Q: What does r2SCAN give for tetragonal Ag2YSr in P4/mmm, no. 123?
A: The volume is 26.6 Å³/atom.

Task: estimate the r2SCAN result for tetragonal Ga2InZn6 in P4/mmm, no. 123.
Answer: volume 16.8 Å³/atom

Task: estimate the r2SCAN+rVV10 result for monoclinic Ho2CeCs2S6 in C2/m, no. 12.
Answer: volume 30.9 Å³/atom

Task: estimate the r2SCAN result for Mn5Ru6Ge in Cmmm.
Answer: volume 13.4 Å³/atom

Task: estimate the r2SCAN+rVV10 result for monoclinic P2H4I3 in C2/c, no. 15.
Answer: volume 23.0 Å³/atom

Q: What does r2SCAN give for orthorhombic CuCo2Ge2 in Pmma, no. 51?
A: The volume is 12.6 Å³/atom.

Q: What does r2SCAN give for tetragonal Zn2Sr in I4_1/amd, no. 141?
A: The volume is 25.3 Å³/atom.
In the lab, Zn2Sr (Imma) shows a volume of 24.28 Å³/atom (diffraction).

Q: What does r2SCAN give for orthorhombic Cu2SrSi in Pmmn, no. 59?
A: The volume is 19.4 Å³/atom.

Task: estimate the r2SCAN+rVV10 result for orthorhombic ThAgFrS3 in Cmcm, no. 63.
Answer: volume 29.1 Å³/atom

Task: estimate the r2SCAN result for Y2Co3Ge in R-3m.
Answer: volume 16.6 Å³/atom

Q: What does r2SCAN+rVV10 give for C22H14O3 in Cc?
A: The volume is 9.6 Å³/atom.

Task: estimate the r2SCAN+rVV10 result for Na3Dy2YTe6 in C2/m.
Answer: volume 31.0 Å³/atom

Q: What does r2SCAN give for tetragonal SnAu2Sc2 in P4/mbm, no. 127?
A: The volume is 20.4 Å³/atom.

Q: What does r2SCAN give for tetragonal AlPdAu2 in P4/mmm, no. 123?
A: The volume is 15.9 Å³/atom.

Q: What does r2SCAN give for Rb2K2PdO4 in C2/m?
A: The volume is 19.5 Å³/atom.

Task: estimate the r2SCAN result for orthorhombic Al5P3S3 in Pmm2, no. 25.
Answer: volume 21.3 Å³/atom

Task: estimate the r2SCAN+U+rVV10 result for trigonal NiLiRb2Cl6 in P-3m1, no. 164.
Answer: volume 23.7 Å³/atom

Q: What does r2SCAN give for monoclinic Al2Pd4Sr3 in C2/m, no. 12?
A: The volume is 23.6 Å³/atom.

Task: estimate the r2SCAN result for rhombohedral Ni8Mg3La in R3m, no. 160.
Answer: volume 13.8 Å³/atom

Q: What does r2SCAN give for monoclinic SnZrSc3 in P2_1/m, no. 11?
A: The volume is 22.9 Å³/atom.

Q: What does r2SCAN give for Fe2BeP in Fm-3m?
A: The volume is 9.0 Å³/atom.

Task: estimate the r2SCAN+rVV10 result for monoclinic AlAgBa2S4 in P2_1/c, no. 14.
Answer: volume 25.3 Å³/atom

Task: estimate the r2SCAN result for rhombohedral Cu3NiSc2 in R-3m, no. 166.
Answer: volume 14.4 Å³/atom

Q: What does r2SCAN+U give for hexagonal yttrium orthoferrite in P6_3cm, no. 185?
A: The volume is 12.5 Å³/atom.
Measurements on YFeO3 (Pnma) find a volume of 11.19 Å³/atom (diffraction).

Q: What does r2SCAN give for ScFeSi in Pnma?
A: The volume is 15.4 Å³/atom.

Q: What does r2SCAN+U give for orthorhombic CoSrO2Br in Cmcm, no. 63?
A: The volume is 19.4 Å³/atom.

Q: What does r2SCAN give for cubic NiCoHfMg in F-43m, no. 216?
A: The volume is 14.7 Å³/atom.

Task: estimate the r2SCAN result for cubic TiNi3S4 in P-43m, no. 215.
Answer: volume 18.7 Å³/atom

Task: estimate the r2SCAN result for rhombohedral GaCu6Ba2Si in R-3m, no. 166.
Answer: volume 19.4 Å³/atom

Q: What does r2SCAN give for hexagonal cesium lithium molybdate in P6_3, no. 173?
A: The volume is 19.3 Å³/atom.

Q: What does r2SCAN give for rhombohedral CeNaS2 in R-3m, no. 166?
A: The volume is 24.9 Å³/atom.

Task: estimate the r2SCAN result for hexagonal Mg14YLa in P-6m2, no. 187.
Answer: volume 24.9 Å³/atom